## Co2NbSb (Fm-3m, No. 225)
r²SCAN results
ΔE_f: 0.04 eV/atom

## Cu3CdBe3S7 (R3m, No. 160)
PBEsol results
ΔE_f: -0.57 eV/atom

## Y3Li2NaS6 (C2/m, No. 12)
r²SCAN results
ΔE_f: -2.15 eV/atom

## InNbCl5 (Imma)
PBEsol results
ΔE_f: -1.11 eV/atom

## Ti3TaSi2 (Fmm2, No. 42)
PET-OMat-S (machine-learned potential) results
ΔE_f: -0.67 eV/atom

## NiNa3O2 (P42/mnm, No. 136), in the ferromagnetic phase
mBEEF results
remark: doubtful: it includes the strain energy of another functional's geometry
ΔE_f: -1.25 eV/atom

## ordered W0.5Mo0.5Co3 (P-6m2, No. 187)
PBEsol results
ΔE_f: -0.12 eV/atom

## scandium phosphide (P63/mmc, No. 194)
PET-OMat-S (machine-learned potential) results
ΔE_f: -1.39 eV/atom
experiment: ScP (Fm-3m): formation enthalpy = -343 kJ/mol (298 K, Knudsen effusion at 1767-2209 K)

## V2CrS4Se2 (P3m1)
r2SCAN+rVV10 results
remark: doubtful: it includes the strain energy of another functional's geometry
ΔE_f: -0.87 eV/atom

## CrPS2 (C2/m, No. 12)
r²SCAN results
ΔE_f: -0.31 eV/atom

## GaAlZr6N2 (Amm2, No. 38)
MS1 results
remark: doubtful: it includes the strain energy of another functional's geometry
ΔE_f: -1.08 eV/atom

## Co3TaSi5 (Imm2, No. 44)
r²SCAN results
ΔE_f: -0.38 eV/atom